When CsO in #71 (under biaxial strain of +1% in the (100) plane) is calculated with PBEsol, the lattice constant a is 4.254 Å, the length of lattice vector b is 6.421 Å, the cell length c is 7.520 Å, the mass density is 4.816 g cm⁻³, the mean distance to the closest neighbouring atom is 2.204 Å and the smallest first-neighbour distance of cesium is 2.913 Å. In the lab, CsO (Immm) shows a = 4.322, b = 6.43, c = 7.517 Å (diffraction, on the paper's own axes). In the lab, unstrained CsO (orthorhombic, Immm) shows a density of 4.7 g/cm³.
We ran PBE on rock-salt AgCl and found that its lattice constant a is 5.610 Å, its mass density is 5.391 g cm⁻³, its mean distance to the closest neighbouring atom is 2.805 Å, its smallest first-neighbour distance of chlorine is 2.805 Å and its largest Cl–ligand distance in the first coordination shell is 2.805 Å. Experimentally, it has a = 5.549 Å (chlorargyrite, rock salt, 299 K, X-ray diffraction) and a density of 5.56 g/cm³ (face centered cubic).
When LaRu₃Pb₂ in #191 is calculated with PBE, the lattice constant a is 5.886 Å, the cell length c is 4.297 Å, the mass density is 11.03 g cm⁻³ and the mean distance to the closest neighbouring atom is 2.849 Å.
We ran LDA on Ag₂In₂SSe₃ in #5 (-2.25% strain applied along the [100] axis) and found that its lattice constant a is 12.72 Å, its length of lattice vector b is 6.026 Å, its cell length c is 5.932 Å, its mass density is 5.834 g cm⁻³, its mean distance to the closest neighbouring atom is 2.500 Å and its smallest first-neighbour distance of sulfur is 2.441 Å.
We ran PBEsol on theta-TaN in P-6m2 (-0.5% biaxial strain in the (0001) plane) and found that its lattice constant a is 2.909 Å, its cell length c is 2.876 Å, its mass density is 15.36 g cm⁻³, its mean distance to the closest neighbouring atom is 2.211 Å, its smallest first-neighbour distance of nitrogen is 2.211 Å and its largest N–ligand distance in the first coordination shell is 2.211 Å. As measured, unstrained TaN (WC type, P-6m2) has a = 2.936, c = 2.886 Å. As measured, unstrained TaN (ε, hexagonal, P-62m) has a density of 13800 kg/m³.
When HfSnO4 in Cmmm (+2% biaxial strain in the (001) plane) is calculated with PBEsol, the lattice constant a is 6.909 Å, the length of lattice vector b is 6.961 Å, the cell length c is 3.156 Å, the mass density is 7.902 g cm⁻³, the mean distance to the closest neighbouring atom is 2.077 Å and the smallest first-neighbour distance of tin is 2.084 Å.
We ran PBEsol on cubic CuCr₂O₄ and found that its lattice constant a is 8.250 Å, its mass density is 5.477 g cm⁻³ and its mean distance to the closest neighbouring atom is 1.961 Å. Measurements on it find a = 8.35 Å (spinel). Measurements on CuCr2O4 (phase not stated) find a density of 5.4 g/cm³ (tetragonal).
When hexagonal close-packed Mo (pressure: 6 GPa) is calculated with PBEsol, the lattice constant a is 2.711 Å, the cell length c is 4.784 Å, the mass density is 10.46 g cm⁻³, the mean distance to the closest neighbouring atom is 2.711 Å and the average distance from the Mo site to its 12 nearest neighbors is 2.785 Å. In experiments on Mo (Im-3m) at ambient pressure, the density is 10.22 g/cm³ (at STP).
When MgZn2O3 in P3m1 (+0.75% biaxial strain in the (0001) plane) is calculated with PBE, the lattice constant a is 3.318 Å, the cell length c is 15.63 Å, the mass density is 4.525 g cm⁻³, the mean distance to the closest neighbouring atom is 2.004 Å, the smallest first-neighbour distance of zinc is 2.008 Å and the largest Zn–ligand distance in the first coordination shell is 2.025 Å.
We ran PBEsol on Fe₇CoNi₆ in #123 and found that its lattice constant a is 2.464 Å, its cell length c is 24.73 Å, its mass density is 8.871 g cm⁻³, its mean distance to the closest neighbouring atom is 2.464 Å, its smallest first-neighbour distance of cobalt is 2.464 Å and its largest Co–ligand distance in the first coordination shell is 2.473 Å.
We ran PBEsol on CdZn₂O₃ in #186 (+1.6% strain applied along the [0001] axis) and found that its lattice constant a is 3.295 Å, its cell length c is 16.76 Å, its mass density is 6.136 g cm⁻³, its mean distance to the closest neighbouring atom is 1.995 Å, its smallest first-neighbour distance of zinc is 1.942 Å and its largest Zn–ligand distance in the first coordination shell is 2.006 Å.
We ran rev-vdW-DF2 on Pt2SSeTe2 in Pm (-2% biaxial strain in the (001) plane) and found that its lattice constant a is 4.881 Å, its length of lattice vector b is 3.824 Å, its cell length c is 6.857 Å, its mass density is 9.815 g cm⁻³, its mean distance to the closest neighbouring atom is 2.565 Å and its smallest first-neighbour distance of sulfur is 2.495 Å.
When Sc3Ga2N5 in R-3m is calculated with PBE, the lattice constant a is 3.142 Å, the cell length c is 38.04 Å, the mass density is 5.274 g cm⁻³ and the mean distance to the closest neighbouring atom is 2.205 Å.
When LaIrSi₃ in #107 is calculated with PBEsol, the lattice constant a is 4.256 Å, the cell length c is 9.817 Å, the mass density is 7.757 g cm⁻³ and the mean distance to the closest neighbouring atom is 2.526 Å. In experiments on it, a = 4.278, c = 9.83 Å (diffraction).
We ran LDA on Zr12MnCoTe4 in P-62m (+2% biaxial strain in the (0001) plane) and found that its lattice constant a is 7.833 Å, its cell length c is 6.960 Å, its mass density is 7.718 g cm⁻³, its mean distance to the closest neighbouring atom is 2.777 Å, its smallest first-neighbour distance of manganese is 2.556 Å and its largest Mn–ligand distance in the first coordination shell is 2.556 Å.
We ran PBE on Be2NiZnAl2 in Pm (at 12 GPa) and found that its lattice constant a is 5.356 Å, its length of lattice vector b is 4.714 Å, its cell length c is 6.198 Å, its mass density is 4.543 g cm⁻³, its mean distance to the closest neighbouring atom is 2.213 Å and its smallest first-neighbour distance of nickel is 2.189 Å.
When LiZnN in #216 is calculated with PBEsol, the lattice constant a is 4.859 Å, the mass density is 4.997 g cm⁻³ and the mean distance to the closest neighbouring atom is 2.104 Å. As measured, it has a = 4.89 Å (C1 type, ordered) and a density of 4.61 g/cm³ (antifluorite type).
We ran LDA on Mg2Co3Ni3C2 in P-4m2 (+1.5% biaxial strain in the (001) plane) and found that its lattice constant a is 3.765 Å, its cell length c is 7.388 Å, its mass density is 6.748 g cm⁻³, its mean distance to the closest neighbouring atom is 2.018 Å, its smallest first-neighbour distance of nickel is 1.851 Å and its largest Ni–ligand distance in the first coordination shell is 1.883 Å.
We ran PBEsol on Sn₂Ge₃Si₃ in #8 (-1% strain applied along the [100] axis) and found that its lattice constant a is 13.36 Å, its length of lattice vector b is 4.102 Å, its cell length c is 7.127 Å, its mass density is 4.652 g cm⁻³, its mean distance to the closest neighbouring atom is 2.435 Å and its smallest first-neighbour distance of germanium is 2.401 Å.
When Ca₄PBiO in #107 is calculated with PBE, the lattice constant a is 4.607 Å, the cell length c is 16.34 Å, the mass density is 3.986 g cm⁻³, the mean distance to the closest neighbouring atom is 2.599 Å, the smallest first-neighbour distance of phosphorus is 2.889 Å and the largest P–ligand distance in the first coordination shell is 3.711 Å.
We ran PBEsol on Zn₂SiO₄ in #55 and found that its lattice constant a is 4.926 Å, its length of lattice vector b is 9.368 Å, its cell length c is 2.778 Å, its mass density is 5.772 g cm⁻³ and its mean distance to the closest neighbouring atom is 1.855 Å. Experimentally, Zn2SiO4 (willemite, R-3) has a density of 4.17 g/cm³ (X-ray density from cell).
We ran PBEsol on TiWAl in Fmm2 (-0.8% uniaxial strain along [010]) and found that its lattice constant a is 4.615 Å, its length of lattice vector b is 13.85 Å, its cell length c is 8.775 Å, its mass density is 9.189 g cm⁻³, its mean distance to the closest neighbouring atom is 2.670 Å and its smallest first-neighbour distance of titanium is 2.675 Å.
When Mg₂ZnO₃ in #12 (under biaxial strain of -3% in the (001) plane) is calculated with PBEsol, the lattice constant a is 9.193 Å, the length of lattice vector b is 4.103 Å, the cell length c is 6.078 Å, the mass density is 4.917 g cm⁻³, the mean distance to the closest neighbouring atom is 2.051 Å and the smallest first-neighbour distance of magnesium is 2.049 Å.
We ran r²SCAN+D3(BJ) on HfNbSe₄ in #10 and found that its lattice constant a is 6.196 Å, its length of lattice vector b is 3.600 Å, its cell length c is 6.267 Å, its mass density is 6.976 g cm⁻³, its mean distance to the closest neighbouring atom is 2.617 Å and its ∠(a, c) of the conventional cell is 90.17 degrees.